Simulation summary

According to OFR2, Sn_Ge (site 2 of 2) in orthorhombic Mo12PtGe3 (space group Pmmm) (1/6 substitution) (remark: doubtful: it includes the strain energy of another functional's geometry) has a substitution energy of 0.92 eV. According to HSE06, hexagonal LiO (space group P63/mmc) has a calculated max. energy gap near EF of 4.441 eV and a calculated gap between the highest occupied and lowest unoccupied levels of 4.441 eV. Measurements on it find an optical gap of 3.0 eV (powder, 295 K, UV/Vis diffuse reflectance). According to HSE06, neutral Va_N (site 1 of 4) in monoclinic Sn3Si3N8 (space group C2) (pure-element reservoirs, 28-atom supercell) has a formation energy E_f of 2.13 eV. At the MS-PBEl level, Zr substituting for Hf in ScHfP2 (space group I41/amd) (1 in 8) shows a D(E) averaged from about 0.4 eV below to about 0.4 eV above EF of 0.308 states/eV per atom. At the HSE06 level, the (001) surface of tetragonal IrRh8 (space group I4/mmm) (thickness t = 7.6 Å) shows a work function of 5.30 eV. According to r2SCAN, neutral Al_Ga (site 2 of 3) in tetragonal YGa6AlN8 (space group P-42m) (pure-element reservoirs, 32-atom supercell) has a formation energy E_f of -1.87 eV. At the r2SCAN level, the (11-20) surface of Sc2CuGa3 (space group P3m1) (6.3 Å film) shows a D(E) averaged from about 0.2 eV below to about 0.2 eV above EF of 0.750 states/eV per atom. At the MACE-MPA-0 (machine-learned potential) level, the (110) surface of cubic manganese aluminum (space group Pm-3m) (thickness t = 14.4 Å) shows a surface energy of 1.73 J m-2. At the MACE-MPA-0 (machine-learned potential) level, neutral Va_Si (site 1 of 5) in monoclinic Zr2Ti6Si7Ge (space group Cm) (pure-element reservoirs, 32-atom supercell) shows a formation energy E_f of 2.25 eV. At the HSE06 level, orthorhombic Ag2GeSiTe4 (space group Fmm2) shows an enthalpy of formation of -0.09 eV atom⁻¹. At the r2SCAN level, Cr_Mg in cubic dimagnesium silicide (space group Fm-3m) (1/32 substitution) shows a substitution energy of 1.10 eV. At the SOGGA11 level, tetragonal Zr2Cu2GeSiAs2 (space group P-4m2) shows a D(E) averaged from about 0.4 eV below to about 0.4 eV above EF of 0.201 states/eV per atom. At the HISS level, a two-dimensional crystal of monoclinic ScBi2SbTe6 (space group Pm) (2L) shows a calculated smallest valence-to-conduction band gap at the same k-point of 1.355 eV and a directional harmonic mean hole mass ⟨1/mh*⟩⁻¹ of 0.755 m_e. According to LDA, tetragonal dicesium pentafluoroaluminate (space group P4/mmm) has an incompressibility of 39 GPa. At the HSE06 level, neutral Ag_Au (site 2 of 2) in orthorhombic Au2Ag (space group Pnma) (periodic cell with 24 atoms) shows a D(E) averaged from about 0.4 eV below to about 0.4 eV above EF of 0.217 states/eV per atom. According to PBEsol, orthorhombic Rb4Cd2PbSn (space group Amm2) has a θD^el of 118.6 K.